DFT results

crystal	symmetry	method	E_f [eV/atom]	experimental value
Cs2 O13 W3 Y2	P6₃/mmc	r²SCAN	-2.68	-
B2 Mg1 O5 Zn1	P-1	r²SCAN	-2.51	-
LiNiH3	Cmcm	r²SCAN	-0.21	-
As2 In1 K1 Mn1	P3m1	r²SCAN	-0.55	-
CdSnS2	R-3m	r²SCAN	-0.55	-
thallium lead trichloride	Cmcm	r²SCAN+rVV10	-1.34	-
Br1 Cl1 Sr1	P4/nmm	HSE	-2.47	-
Nd3TaO7	C2221	r²SCAN	-3.58	-
Ga3 N5 Ti1 Zn1	C222₁	r²SCAN	-0.78	-
Cd1 O4 Pb3	P6₃/m	r²SCAN	-1.19	-
KTaO3	Pm-3m	r²SCAN	-2.92	formation enthalpy -1408 kJ/mol (perovskite, powder, calorimetry)
Bi1 Na1 Se2	Fdd2	r²SCAN+rVV10	-0.83	-
Ba2 Br1 Cl3	Pn-3m	r²SCAN+rVV10	-2.88	-
Li10MgSn6F36	P312	r²SCAN+rVV10	-2.98	-
K1 P2 Si1 Zn1	C2/m	r²SCAN	-0.47	-
Nb1 Ni2 P16 Sc1	P312	r²SCAN	-0.40	-
Hg2 K1 Li3	P6/mmm	r²SCAN	-0.23	-
Bi1 Ni1 Te1	P2₁3	r²SCAN	-0.14	-
Pd3H4	R-3m	r²SCAN+rVV10	-0.05	-
Zr8Nb2Sb7	P-31m	GGA-PBEsol	-0.70	-
BaFeCoAs2	I-4m2	r²SCAN	-0.64	-
calcium diazenide	I4/mmm	r²SCAN+rVV10	-0.72	-
stannite Cu2HgGeS4	I-42m	HSE	-0.41	-
Na3 S3 Sn1	C2/m	r²SCAN+rVV10	-1.01	-
B4 Cr1 Zr1	Cmmm	r²SCAN	-0.72	-
Be18 F3 Nb1 O22 W1	P1	r²SCAN	-2.93	-
Cl2 H1 K1	Pnnm	r²SCAN	-1.42	-
Al1 B1 Na2 S4	I-42m	r²SCAN	-0.98	-
Br1 Mg2 P1	R-3m	r²SCAN+rVV10	-1.08	-
Al6 Li1 Sc1	Fm-3m	r²SCAN	-0.28	-
Cd2 I1 Sb1	R-3m	r²SCAN+rVV10	-0.21	-
Ac1 Ga1 O3	R3m	r²SCAN+rVV10	-2.72	-